Calculations on CdCl2-type cobalt dichloride (space group R$\bar{3}$m, #166) with r2SCAN+rVV10 fit to orders, Monte Carlo yield a Néel temperature T$_N$ from a fit to the energies of magnetic orderings of 36 K. Measurements on CoCl2 (R-3m) find a Néel temperature of 25 K (hexagonal layered).
Calculations on tetragonal Ac$_2$CoNiO$_6$ (space group I4/m, #87) with r2SCAN+U yield a density of 9.07 g/cm3.
With r2SCAN, we obtain for cubic As$_7$Mn$_6$Ni$_{16}$ (space group Fm$\bar{3}$m, #225) (remark: the magnetic order is undecided) a net spin moment of 0.89 μB/atom.
With r2SCAN, we obtain for Ce2PdN2H2 (space group I4/mmm) a volume of 13.7 A^3/atom.
With r2SCAN+rVV10, we obtain for CuZr2S4 (space group Fd-3m) an average voltage vs. Li down to 0.05 V of 0.95 V, a capacity for lithium uptake on discharge to 0.05 V of 573 mAh/g and a volume expansion on discharge to 0.05 V vs. Li metal of 72 %.
Calculations on tetragonal AsGeLi$_3$Mn$_2$ (space group P4mm, #99) with r2SCAN yield an energetic preference for ferromagnetism over the lowest-lying alternative ordering of -334 meV per magnetic atom.
With HSE06, we obtain for monoclinic Ba$_2$Lu$_2$O$_7$Zr (space group C2/m, #12) a volume of 15.0 A^3/atom.
Calculations on LiFe(PO4)(OH) (space group P-1) with r2SCAN+U yield a density of 3.31 g/cm3 and a signed distance to the hull of all other phases (positive above) of -16 meV per atom. Experimentally, it has a density of 3.29 g/cm³ (tavorite, natural mineral, minor Mn).
Calculations on tetragonal AuPb$_3$ (space group I$\bar{4}$2m, #121) with r2SCAN yield a net spin moment of 0.00 μB/atom.
Calculations on orthorhombic InLaSe$_5$SrZn (space group Cmc2$_1$, #36) with r2SCAN+rVV10 yield a net spin moment of 0.00 μB/atom.
With PBE, we obtain for tetragonal O$_4$SbY$_3$ (space group P4/mmm, #123) a density of 5.01 g/cm3, a crystal binding energy relative to isolated atoms of 6.32 eV atom⁻¹ and a total density of states (TDOS) at E$_F$ of 0.31 per eV per atom.
With r2SCAN+U, we obtain for orthorhombic F$_5$MnNi (space group Immm, #71) a volume of 12.8 A^3/atom.
With HSE06, we obtain for monoclinic La$_2$MoO$_6$ (space group C2, #5) a net spin moment of 0.00 μB/atom.
Calculations on Pb2SbF7 (space group Cmcm) with PBE yield a net spin moment of 0.00 μB/atom.
Calculations on tetragonal BaGaGe$_5$ (space group I$\bar{4}$m2, #119) with r2SCAN yield a ΔE$_f$ of -0.19 eV atom⁻¹.
With r2SCAN+U, we obtain for trigonal NiO$_8$Tc$_2$ (space group P$\bar{3}$m1, #164) a density of 3.67 g/cm3 and a signed distance to the hull of all other phases (positive above) of -107 meV per atom.
Calculations on LiAgCrO4 (space group I-4) with PBE yield a ΔE$_f$ of -1.56 eV atom⁻¹.
With HSE06, we obtain for tetragonal strontium perrhenate (space group I4/m, #87) a theoretical energy gap of 5.71 eV.
Calculations on hexagonal MgPb$_3$Rh$_2$Th$_3$ (space group P6$_3$mc, #186) (nonmagnetic calculation) with r2SCAN yield a volume of 26.7 A^3/atom.
With r2SCAN, we obtain for monoclinic Cu$_2$Li$_2$NiZn (space group C2/m, #12) a ΔE$_f$ of -0.09 eV atom⁻¹.
With r2SCAN linear response, Monte Carlo, we obtain for orthorhombic AsKMn$_3$Se$_2$ (space group Immm, #71) (transition: Néel) a Néel temperature from linear-response theory of 490 K.
Calculations on monoclinic BrNi$_2$O$_4$Sr (space group P2$_1$/m, #11) with r2SCAN yield a theoretical energy gap of 0.37 eV.
With r2SCAN, we obtain for GdRh3Se (space group Pm-3m) a ΔE$_f$ of -0.24 eV atom⁻¹.
With PBE, we obtain for Li3Ni4Al9 (space group Pm-3m) a density of 3.99 g/cm3, a signed distance to the hull of all other phases (positive above) of 64 meV per atom, a crystal binding energy relative to isolated atoms of 3.81 eV atom⁻¹ and a total density of states (TDOS) at E$_F$ of 0.18 per eV per atom.
Calculations on α-PbO2-type manganous fluoride with r2SCAN+U fit to orders yield a width of the magnon spectrum from mapping the energies of magnetic orders onto a spin model of 9 meV, a θ$_{CW}$ (fit to energies of magnetic configurations) of -68 K, a magnon velocity from energy mapping of 2.8 km/s and a Néel temperature in the mean-field approximation from a fit to the energies of magnetic configurations of 78 K. As measured, MnF2 (P42/mnm) has a Curie-Weiss temperature of -97 K (fitted from 200 to 300 K, from the magnetic susceptibility).
With r2SCAN, we obtain for monoclinic Mg$_2$S$_5$ (space group Pc, #7) a volume of 19.5 A^3/atom.
Calculations on orthorhombic AcCsMgTe$_3$ (space group Cmcm, #63) with HSE06 yield a theoretical minimum direct band gap of 2.91 eV.
Calculations on grattarolaite (Fe$_3$O$_7$P) with r2SCAN yield a density of 4.07 g/cm3, a signed distance to the hull of all other phases (positive above) of -1 meV per atom and a crystal binding energy relative to isolated atoms of 5.30 eV atom⁻¹. Experiment gives Fe3O7P (R3m) a density of 4.06 g/cm³ (single crystal, 298 K, X-ray diffraction).
Calculations on RbMgAs (space group P213) with HSE06 yield a theoretical minimum direct band gap of 1.66 eV.
Calculations on rhombohedral GdKTe$_2$ (space group R$\bar{3}$m, #166) with PBE yield a density of 5.09 g/cm3, a signed distance to the hull of all other phases (positive above) of -135 meV per atom and a crystal binding energy relative to isolated atoms of 3.77 eV atom⁻¹.
Calculations on orthorhombic hafnium(II) hydride (space group Pnma, #62) with r2SCAN yield a density of 11.80 g/cm3, a signed distance to the hull of all other phases (positive above) of 169 meV per atom, a crystal binding energy relative to isolated atoms of 4.04 eV atom⁻¹ and a total density of states (TDOS) at E$_F$ of 0.19 per eV per atom. In experiments on HfH2 (tetragonal, I4/mmm), the density is 11.4 g/cm³ (298 K).
Calculations on monoclinic Mn(HCO$_2$)$_2$ (space group P2$_1$/c, #14) with r2SCAN+U+rVV10 yield a density of 2.61 g/cm3 and a signed distance to the hull of all other phases (positive above) of 164 meV per atom.